* GaCuRu (P4/nmm, No. 129): LAK density of states within about 0.2 eV of the Fermi level 0.579 states/eV per atom
* ordered AlAs₀.₅Sb₀.₅ (P4/nmm, No. 129): AM05 (remark: doubtful) density of states within about 0.2 eV of the Fermi level 0.364 states/eV per atom
* TaCoIrAl (Pmmm), on the lattice of TaRuIrAl: PBEsol+DMFT largest lasting moment of a d shell in the paramagnet 0.673 μB, largest instantaneous moment of a d shell 1.528 μB, mass enhancement of the quasiparticles 1.872
* GaScCu₂S₄ (I4̄, No. 82): DFT (LDA) (remark: doubtful) hole mass (harmonic mean over directions) 2.512 m_e
* AlAuNiZr (P6̄m2, No. 187): BLYP density of states within about 0.2 eV of the Fermi level 0.498 states/eV per atom
* Ta₂Se (P4/nmm, No. 129): RPA@r2SCAN formation energy -0.5 eV/atom
* chalcopyrite zinc germanium phosphide, (001) biaxial strain, ε∥ = -1.5%, ε⊥ = 0: DFT-r2SCAN (remark: without LO-TO splitting) highest zone-center phonon 409 cm-1 [measured: unstrained ZnGeP2 (I-42d): highest zone-centre phonon = 399 cm⁻¹ (optical phonon spectroscopy)]
* MgGeO3 (R32): DFT-HSE06 computed band gap 5.0 eV [measured: MgGeO3 (Pbca): optical gap = 5.68 eV (polycrystal, 295 K, diffuse reflectance)]